formula  symmetry  system  functional  remark  result  experiment
zinc(II) oxide  P3m1, #156  -2.4% biaxial strain in the (0001) plane  PET-OMat-S (machine-learned potential)  without LO-TO splitting  highest-frequency Γ mode without LO–TO splitting 542 1/cm  ZnO (P63mc): highest zone-centre phonon 552 cm⁻¹ (the silent B1 mode, at 10 K, by inelastic neutron scattering, on a single crystal)
Sn₂Au₅  P4/mmm, #123  -  r²SCAN+SOC  -  DOS near E_F (about ±0.2 eV) 0.288 states/eV per atom  -
WMoSi2  P21/m  -  PBEsol  -  Debye temperature from elastic constants 505.9 K  -
Zr₃SSe₅  P3m1, #156  at 4 GPa  LDA  -  V/N 21.4 Å³/atom  -
Rb2TiCl4Br2  I4/mmm  -  DD-RSH-CAM  -  calculated bandgap 5.12 eV  -
6H-carborundum  -  -  HSE06  -  calculated bandgap 2.94 eV  band gap 3.02 eV (6-layer polytype, an indirect gap, less the exciton's binding energy, at 4.2 K, by photoluminescence)
GeSb₃  R3̄m, #166  -  WC  -  DOS near E_F (about ±0.2 eV) 0.365 states/eV per atom  -
MgPb₃Se₂Te₂  R3m, #160  -  PBEsol  -  cell parameter a 4.328 Å; c lattice constant 42.73 Å; density 7.610 g/cm3; mean nearest-neighbor separation 3.005 Å  -
Cu₄Zr₃Ge₂  P6̄2m, #189  -  optB88-vdW  -  V/N 16.2 Å³/atom  -
RhAgK₂F₆  Fm3̄m, #225  -  MN15-L  -  calculated lowest direct band-gap energy E_dir 2.387 eV  -
Cu₂RuW  Ama2, #40  -  PBEsol  without LO-TO splitting  highest-frequency Γ mode without LO–TO splitting 258 1/cm  -
stannite Cu2ZnGeS4  I-42m  -1.5% biaxial strain in the (001) plane  PBEsol  without LO-TO splitting  highest-frequency Γ mode without LO–TO splitting 376 1/cm  -
β-YDS  -  -  optB88-vdW  -  V/N 13.2 Å³/atom  volume 12.92 Å³/atom (280 K, diffraction)
GdSnS  P4/nmm  -  r2SCAN  -  total magnetic moment per atom 2.35 μ_B/atom  -
AlHg₂KS₄  I222, #23  at 1.5 GPa  r2SCAN  -  wavenumber of the lowest-lying optical phonon at the Brillouin zone centre (negative if imaginary) 41.95 1/cm; average electronic part of the relative permittivity 5.290; static refractive index n(0) averaged over directions 2.300  -
ordered Sc₀.₅In₀.₅N  P4/nmm, #129  +1.5% biaxial strain in the (001) plane, other dimensions held  TPSSh  -  calculated bandgap 1.28 eV  -
B20 AlPd  -  -  SevenNet-l3i5 (machine-learned potential)  without LO-TO splitting  highest-frequency Γ mode without LO–TO splitting 324 1/cm  -
In₂LuRbI₆  R3, #146  -  PBEsol  -  wavenumber of the lowest-lying optical phonon at the Brillouin zone centre (negative if imaginary) 25.20 1/cm  -
Be4Se3O  P-43m  -2% uniaxial strain along [110]  LDA  -  elastic strain energy 3.156 meV per atom; uniaxial tensile stress (negative in compression) -3.813 GPa  -
Bi₂BaO₄  Cmcm, #63  -  r2SCAN  -  CBM effective mass 0.62 m0  -
TiAu4  I4/m  +1.5% uniaxial strain along [100]  r²SCAN+SOC  -  calculated bandgap 0.00 eV  -
TaAg₃S₃Se  R3m, #160  -  r2SCAN  -  calculated bandgap 1.99 eV  -
GaAlN2  R-3m  at 9 GPa  r²SCAN+D4  -  calculated bandgap 2.90 eV  -
scheelite-type YVO4  I41/a  -  r2SCAN  -  v_t (polycrystal) 3.665 km s⁻¹; Debye temperature from elastic constants 536.2 K  -
Ag₈Pd  I4/mmm, #139  -  r²SCAN+rVV10  -  enthalpy of formation -0.04 eV atom⁻¹  -
NbSnHf₂O₈  Cmm2, #35  -  HSE06  -  DOS near E_F (about ±0.4 eV) 0.168 states/eV per atom  -
cubic cadmium(II) sulfide  F4̄3m, #216  +1% biaxial strain in the (110) plane  r²SCAN-L  -  elastic strain energy 1.299 meV per atom; mean in-plane normal stress in the tension-positive convention 0.842 GPa  -
CrCs₂F₅  P4/mmm, #123  -  r2SCAN  doubtful  CBM effective mass 1.45 m0  -
IrZrGe  P6̄m2, #187  -  optB88-vdW  -  wavenumber of the lowest-lying optical phonon at the Brillouin zone centre (negative if imaginary) 105.7 1/cm  -
ZnCa₂O₃  Pnma, #62  -  LDA  -  CBM effective mass 0.36 m0  -
Mo2SSe2Te  P3m1  on the lattice of Sn2SSe2Te  LDA (VWN)  -  calculated bandgap 0.00 eV  -
ordered LaIn₀.₅Ga₀.₅  P4/mmm, #123  -  PBEsol  -  DOS near E_F (about ±0.2 eV) 0.612 states/eV per atom; ⟨v_F⟩ 3.262 10⁵ m/s; Voigt–Reuss–Hill shear modulus 24.69 GPa; VRH Young's modulus 64.58 GPa; C11 72.24 GPa; C12 47.31 GPa  -